Computed values

HSE06 hybrid DFT predicts that Mg5Ag6Cd (Immm) has an atomic volume of 18.5 A^3/atom.
MACE-MPA-0 (machine-learned potential) predicts that Cd4Sn2STe5 (P3m1) has an atomic volume of 28.8 A^3/atom.
r2SCAN meta-GGA gives K2TaNbO6 (Fm-3m) an atomic volume of 12.7 A^3/atom.
r2SCAN meta-GGA predicts that BaN6 (P21/m) has an atomic volume of 16.2 A^3/atom.
r2SCAN meta-GGA predicts that AlAsSSe3 (P1) (uniaxial strain ∥ [010]: +1.6%) has an atomic volume of 27.4 A^3/atom.
r2SCAN meta-GGA gives Nb2MoIr3Co6 (Pmmm) (+1.2% equibiaxial strain in (001)) (remark: doubtful) an atomic volume of 13.0 A^3/atom.
DFT (PBEsol) predicts that Rh3NiGa2 (P-3m1) (uniaxial strain ∥ [1-100]: -3%) has an atomic volume of 12.9 A^3/atom.
r2SCAN meta-GGA gives UCu2P2O10 (C2/m) (+2% equibiaxial strain in (010)) an atomic volume of 13.4 A^3/atom.
DFT (PBEsol) gives Zr4V5 (I4/mmm) (ferromagnetically ordered) an atomic volume of 16.9 A^3/atom.
r2SCAN meta-GGA gives Ca2LuPt7P3 (I-4m2) an atomic volume of 17.3 A^3/atom.
r2SCAN meta-GGA gives TiWPt2Si4 (P2/m) an atomic volume of 14.8 A^3/atom.
r2SCAN meta-GGA gives fcc Ta an atomic volume of 18.7 A^3/atom. In experiments on Ta (P-421m), the volume is 18.44 Å³/atom (295 K, diffraction).
DFT (PBEsol) gives U2Ni2In (P4/mbm) (+2.4% equibiaxial strain in (001)) an atomic volume of 18.3 A^3/atom.
DFT (PBEsol) gives Cs2TlCl5 (I4mm) (-1.5% uniaxial strain along [110]) an atomic volume of 35.5 A^3/atom. Experiment gives unstrained Cs2TlCl5 (Pnma) a volume of 32.49 Å³/atom (diffraction).
r2SCAN meta-GGA predicts that Co6NiTa2V2 (P3m1) has an atomic volume of 12.3 A^3/atom.
DFT (PBEsol) predicts that Ru2RhAl4 (R-3m) has an atomic volume of 14.6 A^3/atom.
MACE-MPA-0 (machine-learned potential) gives Sc3Cu4 (I4/mmm) an atomic volume of 16.5 A^3/atom.
MEAM (force field) gives MnCr (P4/nmm) an atomic volume of 12.2 A^3/atom.
r2SCAN meta-GGA predicts that LaPt4CuGa2 (R-3m) has an atomic volume of 17.4 A^3/atom.
PET-MAD-S 1.6 (machine-learned potential) gives V15Fe (Cmmm) (under 8 GPa pressure) an atomic volume of 12.5 A^3/atom.
r2SCAN meta-GGA gives La2Ni4RhB4 (Fmmm) an atomic volume of 12.8 A^3/atom.
rev-vdW-DF2 gives 2H-NbS2 (uniaxial strain ∥ [11-20]: +1%) an atomic volume of 18.9 A^3/atom.
r2SCAN meta-GGA gives LaLu2TaO7 (Cmcm) (+0.75% equibiaxial strain in (001)) an atomic volume of 13.5 A^3/atom.
PET-OMat-S (machine-learned potential) gives TaMoB (Cmcm) an atomic volume of 12.9 A^3/atom.
PET-MAD-S 1.6 (machine-learned potential) gives TaNb2Mo3 (P2/m) (-1% equibiaxial strain in (001)) an atomic volume of 16.6 A^3/atom.
PET-OMat-S+D3(BJ) (machine-learned potential) gives 18R-SnSe2 (R-3m) an atomic volume of 25.7 A^3/atom. Experiment gives SnSe2 (P-3m1) a volume of 25.74 Å³/atom (diffraction).
DFT (PBEsol) predicts that Li4Zn3 (P6/mmm) has an atomic volume of 15.5 A^3/atom.
r2SCAN meta-GGA predicts that WRu2Ni3Al4 (P4mm) has an atomic volume of 12.7 A^3/atom.
r2SCAN+D3(BJ) predicts that Se (R-3m) (under 8 GPa pressure) has an atomic volume of 21.5 A^3/atom. Measurements on Se (P21/c) at ambient pressure find a volume of 29.25 Å³/atom (150 K, diffraction).
r2SCAN+SOC gives PdAg2Sn4 (C2/m) an atomic volume of 22.4 A^3/atom.
DFT (PBEsol) gives CoPdFe6Pt2Ni6 (Cm) an atomic volume of 11.7 A^3/atom.
DFT (PBEsol) gives BaGd2Se3 (P-3m1) (remark: not the ground state) an atomic volume of 26.9 A^3/atom.